DFT results

formula; symmetry; case; theory; remark; result; experiment
Ba₃Y; Cmmm; -; HISS; -; volume 55 Å³ per atom; -
CsAsN₂; Fd3̄m; -; hybrid DFT (HSE06); -; calculated smallest direct gap 1.529 eV; -
Au₂ZnGeTe₄; I4̄2m; -; MACE-MPA-0 (machine-learned potential); -; "shear modulus (Hill average) 8.57 GPa; Young's modulus (Hill average) 24.02 GPa; elastic constant C11 46.93 GPa; elastic constant C12 38.18 GPa; elastic constant C13 36.12 GPa; elastic constant C33 48.80 GPa"; -
SrIBr; Pnma; -; hybrid DFT (HSE06); -; calculated band gap 4.6 eV; optical gap 5.7 eV (78 K)
VNbP₂; Pmc2₁; -; DFT (r2SCAN); -; "density 5.716 g/cm³; mean distance to the nearest neighbour 2.406 Å; lattice constant a 3.288 Å; lattice constant b 6.263 Å; lattice constant c 5.807 Å; mean distance from the Nb site to its 10 nearest neighbours 2.724 Å"; -
Ni₃Pd; I4/mmm; on the lattice of Pt3Pd; hybrid DFT (HSE06); -; "density of states within about 0.2 eV of the Fermi level 0.579 states/eV per atom; spin polarisation near the Fermi level -63.04 %; largest spin moment on one atom 1.246 μB"; -
Zr₄Ta₄Ag₃Au; I4mm; -; rVV10; -; calculated band gap 0.0 eV; -
SrMg₃O₄; Pm3̄m; -; DFT-PBEsol; -; volume 12 Å³ per atom; -
full-Heusler Fe₂GaV; -; -2.25% biaxial strain in the (001) plane; hybrid DFT (HSE06); -; "calculated smallest direct gap 1.571 eV; energy relative to the unstrained cell 18.57 meV/atom; mean in-plane stress, positive in tension -12.06 GPa"; -
AlSe; R3m; -; r2SCAN-L; doubtful: it includes the strain energy of another functional's geometry; formation energy -0.8 eV per atom; -
YScP₂; P4/mmm; -; DFT-PBEsol; -; "shear modulus (Hill average) 63.63 GPa; Young's modulus (Hill average) 156.3 GPa; highest zone-centre vibration of the computed cell 338.1 cm⁻¹; energy of mixing from ScP and YP in the Fm-3m structure 51.72 meV/atom; Poisson's ratio (Hill average) 0.228; longitudinal speed of sound in a polycrystal 6.689 km/s"; -
GaBNAs; P6̄m2; -; r2SCAN+D3(BJ); -; electron effective mass 0.10 electron masses; -
MoW5Co2; P-4m2; -; EAM (force field); -; "transverse speed of sound in a polycrystal 2.745 km/s; elastic Debye temperature 366.1 K"; -
Mg3PBr3; Pm-3m; -; DFT (r2SCAN); -; "density 3.572 g/cm³; mean distance to the nearest neighbour 2.713 Å; lattice constant a 5.426 Å; mean distance from the Mg site to its 6 nearest neighbours 2.713 Å"; -
Mo₂TiS₃Se₃; R3; on the lattice of Zr2TiS3Se3; rVV10; -; largest spin moment on one atom 1.460 μB; -
ordered AlP₀.₅Sb₀.₅; P3m1; +1.5% uniaxial strain along [11-20]; DFT (r2SCAN); -; "energy relative to the unstrained cell 1.784 meV/atom; uniaxial stress, positive in tension 1.533 GPa"; -